Simulation summary

According to DFT (PBEsol), Rh3Cu [P-6m2] has a B0 of 254 GPa.
At the r2SCAN meta-GGA level, trigonal TaMoFe4 [#164] shows a magnetic moment per atom of 1.34 Bohr magnetons per atom.
At the HSE06+D3(BJ) level, an atomically thin sheet of monoclinic WSSe [#6] (2-layer-thick film) (remark: doubtful) shows an ionisation energy of 5.52 eV.
According to HSE06 hybrid DFT, a neutral Cl vacancy in a sheet of CaMnCl6 (32-atom cell) has a calculated widest band gap in the vicinity of the Fermi level of 2.046 eV, a calculated HOMO-LUMO energy gap ΔEHL of 2.046 eV, a total spin magnetic moment of the cell of 13 Bohr magnetons and a maximum site-projected spin moment of 3.626 Bohr magnetons.
According to r2SCAN meta-GGA, the point defect Ga_Zn (site 2 of 5) in tetragonal Ba2CuZn7 [#115] (14.3% Ga-doped) has an average DOS within approximately ±0.4 eV of the Fermi level of 0.518 states/eV per atom.
At the r2SCAN meta-GGA level, Ba3SrMg8 [P3m1] shows an average DOS within approximately ±0.4 eV of the Fermi level of 0.752 states/eV per atom.
According to HISS, the (11-20) surface of LiBaInCl6 [P312] (13.1 Å film) has an E_vac − E_CBM of 3.59 eV.
According to DFT-LDA, a tetragonal LaCu2GaGe(100) slab [#129] (6.3 Å slab) has a calculated VBM–CBM gap of 0.00 eV.
According to r2SCAN meta-GGA, S substituting for Se in CdZnSe2 [I-42d] (1 in 16) has a lattice parameter a of 5.909 Å, a unit-cell parameter c of 11.62 Å, a ⟨dNN⟩ (dopant site, 4-fold coordination) of 2.463 Å and an atomic volume change ΔΩ/Ω0 of -0.854 %.
According to r2SCAN meta-GGA, the point defect Nb_Co in hexagonal Co3Si [#194] (site fraction 1/18) has a ΔE_sub of 0.01 eV.
At the mBEEF level, Rh substituting for Nb in AlB2-type NbB2 [P6/mmm] (1 in 8) (remark: doubtful: it includes the strain energy of another functional's geometry) shows a ΔE_sub of 2.45 eV.
At the HSE06 hybrid DFT level, a neutral F interstitial in Ge7S2Se3Te2 [Cm] (42-atom cell, from the pure elements) (remark: doubtful: it includes the strain energy of another functional's geometry) shows an E_f of -2.22 eV.
According to r²SCAN-L, monoclinic Co4Al5Si [#12] has an average DOS within approximately ±0.2 eV of the Fermi level of 0.567 states/eV per atom.
According to r²SCAN-L, cubic Ca2ScSbO6 [#225] (remark: doubtful) has a mh* (harmonic average over directions) of 1.219 mₑ.
At the r2SCAN meta-GGA level, monoclinic TiZrNiSi3 [#6] shows a lattice parameter a of 3.621 Å, a cell length b of 3.611 Å, a unit-cell parameter c of 7.182 Å, a crystal density of 5.153 g/cm^3, an average nearest-neighbor distance ⟨dNN⟩ of 2.567 Å and an average distance between Ti and its 10 nearest neighbours of 2.590 Å.
According to PET-OMat-S (machine-learned potential), the point defect Ag_Pt in tetragonal FePt2Ni9 [#123] (site fraction 1/8) has a ΔE_sub of 1.03 eV.
According to r²SCAN+D3(BJ), an orthorhombic La3Ir(100) slab [#62] (7.3 Å slab) has an E_vac − EF of 2.82 eV.
At the r2SCAN meta-GGA level, the point defect Ta_Zr in tetragonal Zr4NbGa3 [#140] (4.17% Ta-doped) shows an average DOS within approximately ±0.4 eV of the Fermi level of 0.893 states/eV per atom.
At the rVV10 level, the point defect Cd_Ga (next to 1 Au and 4 Te) in triclinic AuGaTe2 [#1] (site fraction 1/8) shows a calculated HOMO-LUMO energy gap ΔEHL of 0.000 eV.
According to r²SCAN-L, the neutral point defect Al_Ni in monoclinic NiGa2Al [#11] (24-site supercell) has an average DOS within approximately ±0.4 eV of the Fermi level of 0.316 states/eV per atom.
At the r²SCAN+D3(BJ) level, Cd4HgSe2Te3 [R3m] shows a mh* (harmonic average over directions) of 0.138 mₑ.
According to LAK, the neutral point defect V_Ru (6-fold site) in cubic Hf4Ru7Si6 [#229] (34-site supercell) has an average DOS within approximately ±0.4 eV of the Fermi level of 0.606 states/eV per atom.
At the MACE-MPA-0 (machine-learned potential) level, hexagonal TaSnSe2 [#187] (remark: without LO-TO splitting) shows a maximum zone-center phonon frequency (no LO-TO splitting) of 252 cm-1.
At the DFT (PBEsol) level, the (010) surface of Ba3Zn2P4 [C2/m] (6.5 Å film) (remark: doubtful: the cells may differ in a second way, such as a distortion that only some of them made, so their differences needn't come from the stated change) shows an E_vac − E_CBM of 2.83 eV.
According to AM05, BaPdGa [P63/mmc] has an average DOS within approximately ±0.4 eV of the Fermi level of 0.795 states/eV per atom.
According to r²SCAN+rVV10, V substituting for Se (site 2 of 2) in gamma-GaSe [R3m] (1 in 14) (remark: doubtful) has a calculated widest band gap in the vicinity of the Fermi level of 0.284 eV and a calculated HOMO-LUMO energy gap ΔEHL of 0.140 eV. Experiment gives undoped GaSe (R3m) a band gap of 2.0 eV.
According to DFT (PBEsol), hexagonal GdAgIn [#189] has a magnetic moment per atom of 2.38 Bohr magnetons per atom.
According to r2SCAN meta-GGA, trigonal CV2 [#164] has an average DOS within approximately ±0.4 eV of the Fermi level of 0.525 states/eV per atom.
According to HSEsol, a tetragonal MoRh2Zn(110) slab [#123] (3.9 Å slab) (remark: doubtful: the k-mesh, or the interpolation on it, may be too coarse) has an E_vac − EF of 4.76 eV.
According to v2-sregTM, a rhombohedral TiV2C2(11-20) slab [#166] (10.3 Å slab) has a calculated VBM–CBM gap of 0.00 eV.
At the HISS level, orthorhombic NbFeP [#62] shows a volume of 12.2 Å³ per atom.
At the r2SCAN meta-GGA level, ilmenite-type ZnSnO3 [#148] shows a calculated VBM–CBM gap of 2.20 eV. When ZnSnO3 (R-3) is measured, the band gap is 3.7 eV (powder, optical absorption).